[WC] cubic TiFeCoSi in F-43m, #216, (001) in-plane biaxial strain of +0.75%: net moment = 0.25 μB/atom; vs measured: unstrained TiFeCoSi (F-43m): saturation moment per atom = 0.3108 μB (magnetometry)
[PBEsol] orthorhombic Mn2Co3Al in Cmmm, #65, +2.25% biaxial strain in (100), no Poisson relaxation: net moment = 1.34 μB/atom
[OFR2] monoclinic Ni2TaPO7 in Cm, #8 (remark: not the ground state): net moment = 0.36 μB/atom
[r2SCAN+D3(BJ)] SrTiF5 in C2/c: net moment = 0.14 μB/atom
[PBEsol] VFe2Ni in R-3m: net moment = 0.89 μB/atom
[optB88-vdW] cubic NbCo2Cu in Fm-3m, #225, same cell size and shape as NbCo2Al: net moment = 0.00 μB/atom
[OFR2] Cu3V2O8 in P-1: net moment = 0.23 μB/atom
[PBEsol+SOC] rhombohedral FeNiO3 in R-3, #148: net moment = 0.30 μB/atom
[PBEsol] tetragonal CrFe2Pd2 in I4/mmm, #139, at p = 3 GPa (remark: doubtful): net moment = 0.66 μB/atom
[sX-LDA] orthorhombic VClBr3 in Pmn21, #31, at p = 2 GPa: net moment = 0.20 μB/atom
[B1WC] rhombohedral Na2MnSnI6 in R3, #146: net moment = 0.50 μB/atom
[HSE06] Sc2CoAg in P4/mmm, at 6 GPa: net moment = 0.21 μB/atom
[MS-B86bl] Co7Ga in Fm-3m: net moment = 1.38 μB/atom
[vdW-DF-cx+U] rhombohedral InCrO2 in R-3m, #166: net moment = 0.75 μB/atom
[LDA+U] DyMn2Si2 in I4/mmm (remark: doubtful: the cell isn't fully relaxed): net moment = 1.52 μB/atom; vs measured: saturation moment per atom = 1.31 μB (ThCr2Si2 type, powder, 4.2 K, at 20 kOe, Faraday method)
[PBEsol] tetragonal MoAu6Al in P4/mmm, #123 (remark: not the ground state): net moment = 0.27 μB/atom
[HSE06] tetragonal Co2Pt3Cu in P4/mmm, #123: net moment = 0.91 μB/atom
[HSE06] Fe3Pt3Sb2As in P-6, on the lattice of Fe3Ni3Sb2As: net moment = 0.92 μB/atom
[optB88-vdW] tetragonal Ti2FeIr2PtAl2 in P-4m2, #115: net moment = 0.06 μB/atom
[WC] tetragonal TiCu2Al2 in I4/mmm, #139: net moment = 0.15 μB/atom
[HISS] orthorhombic FeBiO4 in Cmmm, #65: net moment = 0.83 μB/atom
[SCAN] cubic CoPdSi in F-43m, #216, same cell size and shape as IrPdSi: net moment = 0.14 μB/atom
[WC] trigonal AgCuF6 in P312, #149, sheared by +3.6% between the [11-20] and [1-100] axes: net moment = 0.00 μB/atom
[HSE06] BaCo2F6 in P-31m, +1.6% uniaxial strain along [11-20]: net moment = 0.67 μB/atom